trigonal Mg1 S1 Se1 Zn1 (No. 156), pressurized to 1.5 GPa by HSE06@PBE -> calculated lowest direct bandgap 2.806 eV
cubic Li3Sb by GW (G0W0@PBE) -> calculated lowest direct bandgap 3.237 eV [expt.: Li3Sb (Fm-3m): smallest direct gap = 3.1 eV (film, optical)]
alpha-B, -2.4% (10-10) biaxial strain by PBEsol+D3(BJ) -> calculated lowest direct bandgap 1.648 eV [expt.: B (amorphous): smallest direct gap = 1.38 eV (film, from spectral dependence of imaginary permittivity, optical constants)]
tetragonal Al2 As1 P1 (No. 115) by PBE+D3(BJ) -> calculated lowest direct bandgap 1.440 eV